Calculated properties

formula, symmetry, method, atomic volume [Å^3/atom], experiment
intermetallic RhIn2, I4/mcm, MACE-MPA-0 (machine-learned potential), 20.7, -
intermetallic Ta2Re3W2, Cm, HSE06, 15.8, -
intermetallic NiCo3Al4, Cmmm, PBEsol, 11.4, -
intermetallic Zr2TiRe8Al, P3m1, r²SCAN, 16.7, -
intermetallic Mg2Pd10AlGa3, Amm2, PBEsol, 14.6, -
Ca4As7P, Cm, MACE-MPA-0 (machine-learned potential), 22.7, -
intermetallic Ta6RhPt5, Immm, r²SCAN, 16.0, -
cubic Laves phase TiCo2, -, MACE-MPA-0 (machine-learned potential), 12.5, volume 12.55 Å³/atom (diffraction)
intermetallic Sc5RuAl4, P4/mmm, SevenNet-0 (machine-learned potential), 18.9, -
Ge4Se7O, P1, r²SCAN, 26.9, -
intermetallic ScPdNi4, F-43m, r²SCAN, 12.6, -
intermetallic Mo4RuRh7Co4, Fmm2, PBEsol, 13.0, -
AlSiSe, C2/m, r2SCAN+rVV10, 23.4, -
Co5Rh2Ni, Cm, SevenNet-l3i5 (machine-learned potential), 11.9, -
intermetallic ZrPtZn2, F-43m, SevenNet-l3i5 (machine-learned potential), 16.6, -
Ba2Sb3AsP2, P1, PBEsol, 29.6, -